| formula | symmetry | theory | remark | highest phonon wavenumber at q = 0 (without LO–TO splitting) [1/cm] | experiment |
|---|---|---|---|---|---|
| aluminum tantalum carbide Al4Ta3C6 | No. 166 | PET-OMat-S (machine-learned potential) | without LO-TO splitting | 800 | - |
| copper sulfide CuS | No. 131 | PBEsol | without LO-TO splitting | 351 | CuS (hexagonal covellite, P63/mmc): highest zone-centre phonon = 474.6 cm⁻¹ (powder, nanostructure, Raman spectroscopy) |